According to r²SCAN, lead rhenium oxide (Pb2Re2O9) (P-1, no. 2) has a cell volume per atom of 18.7 A^3/atom.
According to HSE06, ZnGeN2 (Pmc2_1, no. 26) has a cell volume per atom of 11.3 A^3/atom. In the lab, ZnGeN2 (Pna21) shows a volume of 11.40 Å³/atom (diffraction).
According to r²SCAN, BeSiB2N4 (I-42m, no. 121) has a cell volume per atom of 7.0 A^3/atom.
According to r²SCAN, nickel gallium germanide (Ni3Ga2Ge) (P6/mmm, no. 191) has a cell volume per atom of 13.9 A^3/atom.